Calculated properties

HSE06 hybrid DFT gives Ba1 O9 Si4 (C2) a volume of 11 Å³/atom.
CHGNet 0.3.0 (machine-learned potential) predicts that C2 Cu1 K2 O6 (Fdd2) (pressurized to 6 GPa) has a volume of 12 Å³/atom. Experimentally, C2 Cu1 K2 O6 (Fdd2) at ambient pressure has a volume of 14.11 Å³/atom (diffraction).
DFT (PBEsol) predicts that the tin lead magnesium selenide Sn4PbMgSe6 (C2/m) has a formation energy of -0.6 eV/atom.
DFT-LDA gives Al6 As1 N4 P1 (P3m1) a density of states within about 0.4 eV of the Fermi level of 0.118 states/eV per atom.
DFT-LDA predicts that Cd3ZnSe2Te2 (R3m) (remark: without LO-TO splitting) has a highest zone-center phonon of 212 cm-1.
r2SCAN0 gives Ge1 O5 Pb1 Ti1 (C2/c) (pressurized to 16 GPa) a theoretical smallest direct gap of 3.731 eV and a median energy of the optical transitions of 9.238 eV.
r2SCAN meta-GGA predicts that Y3PdNiCuGa3 (P-6) has a formation energy of -0.7 eV/atom.
DFT (PBEsol) gives Mo2As2P (Imm2) (Imm2 order with 30% unlike pairs) a density of states within about 0.4 eV of the Fermi level of 0.268 states/eV per atom.
DFT-LDA gives Cs2 F6 Ge1 (Fm-3m) a volume of 18 Å³/atom. In experiments on it, the volume is 20.18 Å³/atom (diffraction).
MS1 predicts that Ag2 Ge1 Mg1 Se4 (C2) has an onset of strong absorption (10 per μm) of 1.901 eV, a reflectance at 589 nm of 31.31 %, a refractive index at 589 nm of 3.124, an extinction coefficient at 589 nm of 1.088, a refractive index at 193 nm of 2.372 and an extinction coefficient at 193 nm of 1.740.
HSE06 hybrid DFT gives MoNi3 (Pm-3n) a theoretical band gap of 0.0 eV.
r2SCAN meta-GGA gives Zr2ZnC (P63/mmc) a density of states within about 0.2 eV of the Fermi level of 0.658 states/eV per atom.
HSE06 hybrid DFT predicts that FeRh2Ga3 (P4/mmm) has a theoretical band gap of 0.0 eV.
DFT (PBEsol) predicts that Ca2MgPt4Ge3 (P-4m2) (-1% biaxial strain in the (110) plane) has a volume of 19 Å³/atom.
r2SCAN meta-GGA gives Al2 Co1 Fe1 Ir2 Ta2 (P-4m2) (remark: doubtful: it includes the strain energy of another functional's geometry) a formation energy of -0.7 eV/atom.
HISS predicts that the rubidium manganese chloride Rb3MnCl5 (I4/mcm) (in the Cs3MnCl5 lattice) has a largest spin moment on one atom of 4.521 μB.
PBEsol+SOC predicts that Po1 Zr1 (P6_3/mmc) (+1.5% [1-100] uniaxial strain) (remark: doubtful) has a mean Fermi velocity of 3.395 10⁵ m/s.
r2SCAN-L predicts that Re3 S4 Se2 (P3m1) (remark: doubtful: it includes the strain energy of another functional's geometry) has a formation energy of -0.3 eV/atom.
PET-MAD-S 1.6 (machine-learned potential) predicts that Nb8Ru intermetallic (I4/mmm) (+0.5% [100] uniaxial strain) has a volume of 18 Å³/atom.
PET-MAD-S 1.6 (machine-learned potential) predicts that As1 Ga2 In2 N3 (Pm) has a bulk modulus of 85 GPa.
PET-OMat-S (machine-learned potential) gives MnFe14Co intermetallic (Cmmm) a volume of 11 Å³/atom.
r2SCAN meta-GGA gives Zr2TiGe6 (C222) a density of states within about 0.2 eV of the Fermi level of 0.411 states/eV per atom, a shear modulus (Hill average) of 91.82 GPa, a Young's modulus (Hill average) of 219.9 GPa, a Poisson's ratio (Hill average) of 0.197, a longitudinal speed of sound in a polycrystal of 5.870 km/s and a transverse speed of sound in a polycrystal of 3.604 km/s.
BEEF-vdW predicts that the vanadium sulfide VS3 (P-1) (+4.5% shear deformation between [100] and [010]) has a magnetic moment of 0.0 μB/atom.
r2SCAN+D3(BJ) gives the titanium niobium telluride TiNbTe (P4/nmm) a density of 7.090 g/cm³, a mean distance to the nearest neighbour of 2.825 Å, a lattice constant a of 3.456 Å, a lattice constant c of 10.52 Å and a mean distance from the Te site to its 5 nearest neighbours of 2.832 Å.